First-principles data

We ran PBE+D3(BJ) on monocalcium silicate (space group R-3c) and found that its volume is 13.7 Å³ per atom. Experiment gives CaSiO3 (P-1) a volume of 13.23 Å³/atom (diffraction).
When MgO (space group Fm-3m) (-0.5% biaxial strain in the (001) plane) is calculated with MACE-MPA-0 (machine-learned potential), the volume is 9.6 Å³ per atom. When unstrained MgO (Fm-3m) is measured, the volume is 9.28 Å³/atom (77 K, diffraction).
We ran optB88-vdW on B2 WMo (space group Pm-3m) and found that its volume is 16.0 Å³ per atom.
We ran DFT (PBE) on Zn5Sr (space group P6/mmm) and found that its volume is 18.9 Å³ per atom. In the lab, Zn5Sr (Pnma) shows a volume of 19.59 Å³/atom (diffraction).